Simulation summary

Sr2RuFeO6 (C2/m), uniaxial strain ∥ [100]: -1%
functional: r2SCAN
uniaxial stress, positive in tension: -2.439 GPa

B19 TiAu, under 7.5 GPa pressure
functional: OFR2
density of states within about 0.2 eV of the Fermi level: 0.637 states/eV per atom
mean Fermi velocity: 3.795 10⁵ m/s
spin polarisation near the Fermi level: 39.69 %
largest spin moment on one atom: 0.773 μB
lab value: TiAu (orthorhombic Pmma) at ambient pressure: ordered moment = 0.15 μB (for Ti, neutron diffraction)

Ti4GeC2P (P-6m2), uniaxial strain ∥ [11-20]: +1%
functional: PBEsol
density of states within about 0.2 eV of the Fermi level: 0.387 states/eV per atom
energy relative to the unstrained cell: 1.023 meV/atom
uniaxial stress, positive in tension: 2.590 GPa

rhombohedral NiLa2MnO6 (R-3)
functional: PBEsol
formation energy: -2.54 eV per atom

Pt2Ag3 (I4/mmm), at the lattice parameters of Pt2Pd3
functional: MACE-MPA-0 (machine-learned potential)
bulk modulus: 220 GPa

PbSi7C2 (Imm2)
functional: optB88-vdW
volume: 16.4 Å³ per atom

Ca3MgZn2N2Sb2 (Pm)
functional: vdW-DF3-opt1
density of states within about 0.2 eV of the Fermi level: 0.049 states/eV per atom

C12H14N4O2 (P21/c), under 3 GPa pressure
functional: rVV10
volume: 7.7 Å³ per atom
lab value: C12H14N4O2 (P21/c) at ambient pressure: volume = 9.33 Å³/atom (288 K, diffraction)

Mn3SnGe2 (P6/mmm)
functional: SevenNet-0 (machine-learned potential)
elastic constant C44: 46.42 GPa
Poisson's ratio (Hill average): 0.321
longitudinal speed of sound in a polycrystal: 4.851 km/s
transverse speed of sound in a polycrystal: 2.490 km/s
elastic Debye temperature: 326.7 K

Ga2Al4As5P (P3m1)
functional: PET-OMat-S (machine-learned potential)
volume: 23.1 Å³ per atom

Ag2SnPbTe4 (Fmm2), on the lattice of Ag2SnGeTe4
functional: r2SCAN
calculated smallest direct gap: 0.510 eV

YCdAl4 (F-43m)
functional: PBEsol
remark: without LO-TO splitting
highest zone-center phonon frequency: 398 cm⁻¹